DFT results

[PET-MAD-S 1.6 (machine-learned potential)] HfW2VC4 (hafnium tungsten vanadium carbide) (I4/mmm, no. 139): volume = 10 Å³ per atom
[HSE06] Ba2Pb3SnS6 (C2): volume = 29 Å³ per atom
[r2SCAN] Ba4H4At3Br (I4mm, no. 107): volume = 30 Å³ per atom
[PBEsol] Sr2CaS3 (P-3m1): volume = 25 Å³ per atom
[PBEsol] ordered Cd0.6Zn0.4S0.8Se0.2 (R3m, no. 160), -1% uniaxial strain along [11-20]: volume = 23 Å³ per atom
[PBEsol] ZnHfN2 (zinc hafnium nitride) (P3m1, no. 156): volume = 12 Å³ per atom
[PBEsol] intermetallic MnFeNiGa (F-43m, no. 216): volume = 11 Å³ per atom
[r2SCAN] ordered AgMgInTe0.5Se2.5 (P1, no. 1): volume = 29 Å³ per atom
[rVV10] Mg3BN3 (P4/mmm): volume = 11 Å³ per atom; vs observed: Mg3BN3 (P63/mmc): volume = 12.46 Å³/atom (diffraction)
[r2SCAN+D3(BJ)-ATM+SOC] HfSeTe (P3m1, no. 156), at 6 GPa: volume = 24 Å³ per atom
[MACE-MPA-0 (machine-learned potential)] BeInAlSe2S2 (C2, no. 5): volume = 23 Å³ per atom
[r2SCAN+rVV10] CoNi2Ga (P4/mmm), -3% uniaxial strain along [001]: volume = 11 Å³ per atom
[PET-OMat-S (machine-learned potential)] ZrAl3-type Pd3In (I4/mmm, no. 139), -1% uniaxial strain along [001]: volume = 16 Å³ per atom
[MS0] CaSn2Se3 (calcium tin selenide) (P-3m1, no. 164): volume = 27 Å³ per atom
[r2SCAN] ordered Mg0.8Cd0.2Te (I-4m2, no. 119): volume = 34 Å³ per atom
[mBEEF] NaCuC2 (P4/mmm), +0.5% uniaxial strain along [100]: volume = 17 Å³ per atom